PET-OMat-S (machine-learned potential) run on In₂N [No. 186] finished: average volume per atom = 18.2 Å^3/atom
DFT (LDA) run on MgAs2 [I4122] finished: average volume per atom = 23.4 Å^3/atom
DFT-HSE06 run on fluorite-type CuAl₂ [No. 225] finished: average volume per atom = 15.9 Å^3/atom; vs expt.: CuAl2 (I4/mcm): volume = 14.96 Å³/atom (diffraction)
PET-OMat-S (machine-learned potential) run on Pu₂Ir₃Rh₃B₄ [No. 191], (1,1) superlattice finished: average volume per atom = 13.4 Å^3/atom
DFT-r2SCAN run on ordered LiAuSe₀.₅S₀.₅ [No. 12], (2,2) superlattice finished: average volume per atom = 23.5 Å^3/atom
DFT (LDA) run on AgAuP₂O₄ [No. 6], (1,1) superlattice (remark: doubtful: it relaxed to a cell whose proportions differ from the given one's by over 8%) finished: average volume per atom = 13.6 Å^3/atom
DFT-HSE06 run on Ca₂VO₃ [No. 164] (remark: not the ground state) finished: average volume per atom = 12.3 Å^3/atom
DFT-HSE06 run on Pt₃Rh₃Mg₄In₂ [No. 51], (2,2) superlattice finished: average volume per atom = 15.7 Å^3/atom
DFT-PBEsol run on PtRhCo8 [P21/m], 2 + 2 superlattice finished: average volume per atom = 11.3 Å^3/atom
DFT-PBEsol run on Sc4SnGeS2 [P2/m], 1 + 1 superlattice finished: average volume per atom = 19.3 Å^3/atom
optB88-vdW run on NiPtZn₆ [No. 129], (2,2) superlattice finished: average volume per atom = 13.4 Å^3/atom
DFT-PBEsol run on InAlNSb [No. 115] finished: average volume per atom = 19.9 Å^3/atom